We ran HSEsol on D03 Fe3Ga [Fm-3m] and found that its spin moment of iron is 3.16 Bohr magnetons. In experiments on it, the ordered moment is 2.18 μB (for Fe, 298 K, site D).
When CeSn3 [Pm-3m] is calculated with LDA, the elastic stiffness constant C33 is 114 GPa, the elastic stiffness constant C44 is 48.9 GPa and the elastic stiffness constant C66 is 48.9 GPa.
When TbN [Fm-3m] is calculated with optB86b-vdW, the elastic stiffness constant C33 is 358 GPa, the elastic stiffness constant C44 is 118 GPa and the elastic stiffness constant C66 is 118 GPa.
We ran r²SCAN0 on Cs4Ge(P2Se6)2 [Pca21] (on the r2SCAN+rVV10 structure) and found that its theoretical band gap is 2.98 eV. As measured, Cs4Ge(P2Se6)2 (orthorhombic) has a band gap of 2.0 eV.
We ran r2SCAN on O'3-NaNiO2 [C2/m] and found that its magnetic moment is 0.25 μ_B/atom.
When hexagonal LuMnO3 [P6_3cm] is calculated with HSEsol, the orientation-averaged shear modulus G is 85.8 GPa, the aggregate Young's modulus is 223 GPa, the isotropic Poisson's ratio is 0.302, the elastic stiffness constant C11 is 256 GPa, the elastic stiffness constant C12 is 132 GPa and the elastic stiffness constant C13 is 140 GPa.
When alpha-Sn [Fd-3m] is calculated with PBE, the cell volume per atom is 36.8 Å³ per atom. Measurements on it find a volume of 34.19 Å³/atom (diffraction).
When siderite (FeCO3) [R-3c] is calculated with vdW-DF3-opt2, the theoretical band gap is 0.16 eV.
We ran revPBE+D3 on cubic ZrC and found that its orientation-averaged shear modulus G is 175 GPa, its aggregate Young's modulus is 421 GPa, its isotropic Poisson's ratio is 0.202, its elastic stiffness constant C11 is 512 GPa, its elastic stiffness constant C12 is 97.3 GPa and its elastic stiffness constant C13 is 97.3 GPa. Measurements on it find a shear modulus of 170 GPa (cubic, 293 K, polycrystal average from single-crystal data), a Young's modulus of 400 GPa (298 K), a Poisson's ratio of 0.19 (298 K), a C11 of 472 GPa (cubic, single crystal, 298 K) and a C12 of 100 GPa (roughly, at room temperature, from phonon dispersion curves).
When Re2C [P6_3/mmc] is calculated with optB86b-vdW, the elastic stiffness constant C33 is 958 GPa, the elastic stiffness constant C44 is 258 GPa and the elastic stiffness constant C66 is 254 GPa.
We ran r²SCAN+D4 on sillenite-type Bi12TiO20 and found that its orientation-averaged shear modulus G is 34.2 GPa, its aggregate Young's modulus is 87.2 GPa, its isotropic Poisson's ratio is 0.276, its elastic stiffness constant C11 is 134 GPa, its elastic stiffness constant C12 is 30.2 GPa and its elastic stiffness constant C13 is 30.2 GPa. In experiments on it, the C11 is 112 GPa (295 K, piezoelectric resonance) and the C12 is 26 GPa (295 K, piezoelectric resonance).
When Pb4(BO3)2(SO4) [P2_1/c] is calculated with B3LYP, the formation energy per atom is -1.79 eV atom⁻¹.
We ran BEEF-vdW on CsHoZnTe3 [Cmcm] (remark: 4f levels left out) and found that its theoretical direct gap E_g^dir is 1.46 eV. When it is measured, the band gap is 2.12 eV (approximate value).
We ran HSE06, corrected for spin-orbit coupling on erlichmanite (OsS2) and found that its theoretical direct gap E_g^dir is 1.11 eV.
We ran LDA on perovskite YTiO3 [Pnma] and found that its formation energy per atom is -3.60 eV atom⁻¹.
We ran MS2 on Cs2HgSn3Se8 [P2_12_12_1] and found that its cell volume per atom is 35.4 Å³ per atom. In the lab, Cs2HgSn3Se8 (P212121) shows a volume of 33.20 Å³/atom (293 K, diffraction).
We ran HSE06+D3 on Ba2CuTeO6 [C2/m] and found that its spin moment of copper is 0.74 Bohr magnetons.
When RbAuI3 [C2/m] is calculated with r²SCAN+rVV10, the energy of cohesion is 2.55 eV atom⁻¹.
We ran AM05 on Bi2Hg3S2Cl8 [C2/m] and found that its cell volume per atom is 27.4 Å³ per atom. Experiment gives Bi2Hg3S2Cl8 (C2/m) a volume of 26.40 Å³/atom (293 K, diffraction).
We ran r2SCAN on alpha-B6O and found that its cell volume per atom is 7.3 Å³ per atom. Experimentally, B6O (R-3m) has a volume of 7.34 Å³/atom (diffraction).
We ran revTPSS on NaFeO2 [Pna21] and found that its formation energy per atom is -1.47 eV atom⁻¹. Experimentally, it has a formation enthalpy of -1.809 eV/atom (orthorhombic, 298 K).
When Ba6SbB3S12 [P2_1/c] is calculated with r²SCANh, the theoretical direct gap E_g^dir is 3.44 eV.
We ran revTPSS on zinc-blende BN (remark: without LO-TO splitting) and found that its highest phonon wavenumber at q = 0 (without LO–TO splitting) is 1024 cm^-1. Experimentally, it has a highest zone-centre phonon of 1056 cm⁻¹ (zinc blende (cubic), Raman scattering).
We ran r²SCAN+D4 on BaLa2In2Se7 [Pbam] and found that its cell volume per atom is 27.7 Å³ per atom.
When tetragonal BaWO4 is calculated with PBEsol, the cell volume per atom is 16.4 Å³ per atom.
We ran LAK on rhombohedral Bi2Se3 [R-3m] and found that its formation energy per atom is -0.34 eV atom⁻¹. In experiments on it, the formation enthalpy is -140 kJ/mol (tetradymite type, 273 K).
We ran optB86b-vdW on BaZnOS [Cmcm] and found that its cell volume per atom is 19.3 Å³ per atom. In the lab, it shows a volume of 19.47 Å³/atom (240 K, diffraction).
We ran BLYP on C15 LaPt2 [Fd-3m] and found that its cell volume per atom is 21.6 Å³ per atom. When it is measured, the volume is 19.63 Å³/atom (diffraction).
We ran vdW-DF2 on åkermanite (Ca2MgSi2O7) and found that its orientation-averaged shear modulus G is 36.9 GPa, its aggregate Young's modulus is 97.1 GPa, its isotropic Poisson's ratio is 0.317, its elastic stiffness constant C11 is 146 GPa, its elastic stiffness constant C12 is 81.3 GPa and its elastic stiffness constant C13 is 47.2 GPa. Experimentally, it has a C11 of 175 GPa (295 K, piezoelectric resonance) and a C13 of 66 GPa (295 K, piezoelectric resonance).
When Pd2TiIn [Fm-3m] is calculated with vdW-DF3-opt2, the cell volume per atom is 16.4 Å³ per atom.
We ran PBE+U on layered LiVO2 [R-3m] and found that its formation energy per atom is -2.44 eV atom⁻¹.
When Bi12SiO20 [I23] is calculated with r²SCAN0, the theoretical band gap is 4.70 eV. Measurements on Bi12SiO20 (I23) find a band gap of 3.2 eV (single crystal).